Ag2Sc (space group I4/mmm, No. 139) by HSEsol -> E_f -0.3 eV/atom
sperrylite (As2Pt) by vdW-DF2 -> E_f -0.4 eV/atom [measured: formation enthalpy = -175.7 kJ/mol (powder, 298 K, torsion effusion decomposition pressures)]
BiTeI (space group P3m1) by SCAN -> E_f -0.3 eV/atom [measured: formation enthalpy = -82.58 kJ/mol (298 K, EMF data of Aliev and Babanly 2008)]
cubic perovskite CaO3Zr by B3LYP -> E_f -3.4 eV/atom [measured: CaO3Zr (Pnma): formation enthalpy = -1776 kJ/mol (powder, 298.15 K, hydrofluoric acid solution calorimetry)]
BO2Rb (space group R-3c, No. 167) by MACE-MPA-0 (a learned potential that was trained on PBE), at its own relaxed structure and not DFT's -> E_f -2.2 eV/atom [measured: formation enthalpy = -971 kJ/mol (298 K)]
orthorhombic Ag8GeS6 by HSE06+D3 -> E_f -0.2 eV/atom [measured: formation enthalpy = -0.199 eV per atom (at 298 K, by electromotive force measurements)]
Bi3(TeO6)(BO3) (space group P63) by r2SCAN+rVV10 -> E_f -1.6 eV/atom
NiTa2O6 (space group P42/mnm) by HSE06+D3 (remark: D3 may have made this false) -> E_f -2.6 eV/atom
GeS3Sn (space group P21/c, No. 14) by HSEsol -> E_f -0.4 eV/atom
PdTe2 (space group P-3m1) by revPBE+D3 -> E_f -0.3 eV/atom [measured: formation enthalpy = -75.75 kJ/mol (298.15 K, solution calorimetry)]
rock salt CaS (space group Fm-3m, No. 225) by OFR2 -> E_f -2.3 eV/atom [measured: formation enthalpy = -480 kJ/mol (298 K)]
CsDyTe3Zn (space group Cmcm, No. 63) by MS2 -> E_f -1.1 eV/atom
Cl4OW (space group I4, No. 79) by RPBE (remark: it relaxed far from the starting structure) -> E_f -1.2 eV/atom [measured: formation enthalpy = -671.1 kJ/mol (298.15 K)]
tetragonal PtS by PBE -> E_f -0.4 eV/atom [measured: formation enthalpy = -81.6 kJ/mol (cooperite)]
AlNbO6Sr2 (space group Fm-3m, No. 225) by PBE+D3 -> E_f -3.1 eV/atom
rock salt HRb (space group Fm-3m, No. 225) by vdW-DF-cx -> E_f -0.2 eV/atom [measured: formation enthalpy = -52 kJ/mol (298 K)]